DFT results

crystal; symmetry; system; method; result; experiment
Ti2V2Si3Hf; Pmmm; -; PET-OMat-S (machine-learned potential); "Hill shear modulus 54.40 GPa; E_VRH 145.2 GPa; Poisson's ratio from the Hill-averaged bulk and shear moduli 0.335; longitudinal sound velocity vl (polycrystalline) 5.840 km s⁻¹; transverse acoustic velocity vT in polycrystalline form 2.911 km s⁻¹; Debye temperature from elastic constants 395.3 K"; -
Cu2AgAl2; R-3m; -; PET-OMat-S (machine-learned potential); "Hill shear modulus 37.67 GPa; E_VRH 101.5 GPa; stiffness matrix element C11 150.5 GPa; stiffness matrix element C12 98.60 GPa; stiffness matrix element C13 70.79 GPa; stiffness matrix element C33 218.6 GPa"; -
NbWVSi6; Fmm2; -; MACE-MPA-0 (machine-learned potential); "Hill shear modulus 144.4 GPa; E_VRH 356.9 GPa"; -
Ga3In2PAs4; R3m; -; PET-OMat-S (machine-learned potential); "Hill shear modulus 31.12 GPa; E_VRH 78.60 GPa; stiffness matrix element C11 99.43 GPa; stiffness matrix element C12 34.48 GPa; stiffness matrix element C13 28.70 GPa; stiffness matrix element C33 114.6 GPa"; -
SnSi5C6; C2; -; SevenNet-0 (machine-learned potential); "Hill shear modulus 110.4 GPa; E_VRH 280.2 GPa; Poisson's ratio from the Hill-averaged bulk and shear moduli 0.269; empirical Vickers hardness estimate 16.68 GPa; longitudinal sound velocity vl (polycrystalline) 9.312 km s⁻¹; transverse acoustic velocity vT in polycrystalline form 5.237 km s⁻¹"; -
Ta3WC4; Pm-3m; -; MACE-MPA-0 (machine-learned potential); "Hill shear modulus 192.4 GPa; E_VRH 496.9 GPa; stiffness matrix element C11 735.1 GPa; stiffness matrix element C12 227.3 GPa; stiffness matrix element C44 159.6 GPa; Poisson's ratio from the Hill-averaged bulk and shear moduli 0.291"; -
ZrTi2MoN4; R3m; -; PET-MAD-S 1.6 (machine-learned potential); "Hill shear modulus 110.1 GPa; E_VRH 287.0 GPa; stiffness matrix element C11 358.9 GPa; stiffness matrix element C12 134.2 GPa; stiffness matrix element C13 216.3 GPa; stiffness matrix element C33 361.2 GPa"; -
Ba2PtCdC6; Fm-3m; -; MACE-MPA-0 (machine-learned potential); "Hill shear modulus 14.83 GPa; E_VRH 41.27 GPa; stiffness matrix element C11 84.37 GPa; stiffness matrix element C12 52.69 GPa; stiffness matrix element C44 14.20 GPa"; -
antimony telluride; R-3m; at 4.5 GPa; DFT-LDA; "Hill shear modulus 36.51 GPa; E_VRH 92.97 GPa; stiffness matrix element C11 113.8 GPa; stiffness matrix element C12 35.36 GPa; stiffness matrix element C13 54.55 GPa; stiffness matrix element C33 98.92 GPa"; Sb2Te3 (R-3m) at ambient pressure: shear modulus = 18 GPa (polycrystal, 300 K, resonant ultrasound), Young's modulus = 45 GPa (polycrystal, 300 K, resonant ultrasound)
Ti4V2CN; P-3m1; -; PET-OMat-S (machine-learned potential); "Hill shear modulus 48.94 GPa; E_VRH 132.3 GPa; stiffness matrix element C11 254.8 GPa; stiffness matrix element C12 140.2 GPa; stiffness matrix element C13 68.91 GPa; stiffness matrix element C33 271.8 GPa"; -
Ga3N2As; Imm2; -; PET-MAD-S 1.6 (machine-learned potential); "Hill shear modulus 70.77 GPa; E_VRH 179.3 GPa; Poisson's ratio from the Hill-averaged bulk and shear moduli 0.267; empirical Vickers hardness estimate 10.69 GPa; longitudinal sound velocity vl (polycrystalline) 6.098 km s⁻¹; transverse acoustic velocity vT in polycrystalline form 3.439 km s⁻¹"; -
InGa2Al2As5; Imm2; -; SevenNet-l3i5 (machine-learned potential); "Hill shear modulus 29.20 GPa; E_VRH 75.22 GPa"; -
iron disulfide; Pnnm; keeping the FeSe2 lattice; GGA-PBE; "Hill shear modulus 64.12 GPa; E_VRH 128.1 GPa; Poisson's ratio from the Hill-averaged bulk and shear moduli -0.001; longitudinal sound velocity vl (polycrystalline) 5.712 km s⁻¹; transverse acoustic velocity vT in polycrystalline form 4.041 km s⁻¹"; "unstrained FeS2 (Pa-3): transverse speed of sound = 5.01 km/s (from the shear modulus and density); unstrained FeS2 (pyrite, Pa-3): shear modulus = 132.5 GPa (isotropic polycrystalline average), Young's modulus = 286.8 GPa (298 K, average value), Poisson's ratio = 0.15, longitudinal speed of sound = 8.4 km/s"
Hf3Si3N8; R3; -; PET-OMat-S (machine-learned potential); "Hill shear modulus 77.31 GPa; E_VRH 200.2 GPa; stiffness matrix element C11 232.8 GPa; stiffness matrix element C12 100.9 GPa; stiffness matrix element C13 115.0 GPa; stiffness matrix element C33 377.1 GPa"; -
Al3PAs2; Cc; -; PET-MAD-S 1.6+D3(BJ) (machine-learned potential); "Hill shear modulus 42.77 GPa; E_VRH 107.4 GPa; highest Γ-point phonon frequency of the simulation cell 420.4 cm^-1; relative energy E_rel (reference: Imm2 ordering) -0.333 meV atom⁻¹"; -
Ca2Fe2OS2F2; I4/mmm; -; PET-OMat-S (machine-learned potential); "Hill shear modulus 34.89 GPa; E_VRH 90.15 GPa; stiffness matrix element C11 161.7 GPa; stiffness matrix element C12 66.11 GPa; stiffness matrix element C13 38.04 GPa; stiffness matrix element C33 85.68 GPa"; -